Computed values

PBEsol run on CrMo3Fe2 (Amm2, #38) finished: net magnetic moment = 0.66 μB/atom
HISS run on EuZn2Sn2 (P4/nmm), (100) surface, 9.1 Å film finished: net magnetic moment = 1.41 μB/atom
PBEsol run on MnNiSe2 (P-3m1, #164), (10-10) surface, 9.4 Å slab finished: net magnetic moment = 0.77 μB/atom
PBEsol+SOC run on NbFeNi2 (I4/mmm) finished: net magnetic moment = 0.43 μB/atom
r2SCAN run on RuNi5 (Pmmn, #59), (010) surface, 15.0 Å slab finished: net magnetic moment = 0.94 μB/atom
r2SCAN run on VPd5 (Cmmm, #65), (010) surface, 22.8 Å slab finished: net magnetic moment = 0.22 μB/atom
PBEsol run on Fe2Ni3Cu (P4/mmm), (101) surface, 12.1 Å film finished: net magnetic moment = 1.16 μB/atom
HSE06 run on Sc2MnRh3 (Cmmm, #65) finished: net magnetic moment = 0.77 μB/atom
PBEsol run on CoPt2Ni4 (C2/m, #12) finished: net magnetic moment = 0.73 μB/atom
HSE06 run on CsK2OsO4 (I-4m2) finished: net magnetic moment = 0.12 μB/atom
PBEsol run on Pt4Ni5 (I4/mmm, #139) finished: net magnetic moment = 0.51 μB/atom
WC run on MnRhTe (F-43m), (110) surface, 4.3 Å film finished: net magnetic moment = 1.34 μB/atom
r2SCAN run on NiCo3B2 (Fmm2, #42) finished: net magnetic moment = 0.70 μB/atom
HSE06 run on VRu4Ge3 (I4/mmm, #139), (100) surface, 8.4 Å slab finished: net magnetic moment = 0.02 μB/atom
MS0 run on MgLa3Ce3Sn (P-4m2, #115) finished: net magnetic moment = 0.64 μB/atom
PBEsol run on double perovskite Ba2CoWO6 finished: net magnetic moment = 0.30 μB/atom; vs expt.: saturation moment per atom 0.21 μB (in a saturating field, 1.6 K, pulsed-field magnetization)
r2SCAN run on SrAgVTe3 (P21/m, #11), (001) surface, 9.4 Å slab finished: net magnetic moment = 0.33 μB/atom
HSE03 run on CoNi (Pnma, #62), (100) surface, 8.5 Å slab finished: net magnetic moment = 1.38 μB/atom
HSE06 run on HNiOCl (R3m, #160), (010) surface, 8.1 Å slab finished: net magnetic moment = 0.50 μB/atom
r2SCAN run on D03-ordered Fe3Co finished: net magnetic moment = 2.45 μB/atom; vs expt.: Fe3Co (phase not stated): saturation moment per atom 2.5 μB (approximate peak value of Fe-Co alloys near this composition)
r2SCAN run on CoNi5 (P2/m), (001) surface, 12.0 Å film finished: net magnetic moment = 0.92 μB/atom
HISS run on MnC2O6 (R-3, #148), 2D slab, 1L finished: net magnetic moment = 0.33 μB/atom
mBEEF run on TaVGe (P-62m, #189) finished: net magnetic moment = 0.42 μB/atom
MS-B86bl run on Heusler DyPd2Sn finished: net magnetic moment = 1.21 μB/atom
GAM run on Sc5Cu4Al, (101) film, about 13 Å thick ({510} on the underlying cubic axes), with Ag for the outermost Cu finished: net magnetic moment = 0.04 μB/atom
SOGGA run on Ir2Co (C2/m, #12), (100) surface, 9.3 Å slab finished: net magnetic moment = 0.72 μB/atom
optB88-vdW run on Fe4ZnGa (C2/m), (010) surface, 8.1 Å film finished: net magnetic moment = 1.60 μB/atom
WC run on CuCrS2 (copper chromium disulfide) (R3m, #160), (11-20) surface, 3.5 Å slab finished: net magnetic moment = 0.75 μB/atom
LDA run on KMnTe2 (I-4m2, #119) finished: net magnetic moment = 1.00 μB/atom
HISS run on NbMnFeAl (F-43m), (110) surface, 4.2 Å film finished: net magnetic moment = 1.19 μB/atom
PBEsol run on Hf2MoTi2S5Se5 (Cm, #8) finished: net magnetic moment = 0.07 μB/atom
HSE06 run on CrPt3 (P63/mmc) finished: net magnetic moment = 0.62 μB/atom; vs expt.: Cr0.25Pt0.75 (Pm-3m): saturation moment per atom 0.63 μB (spontaneous magnetization)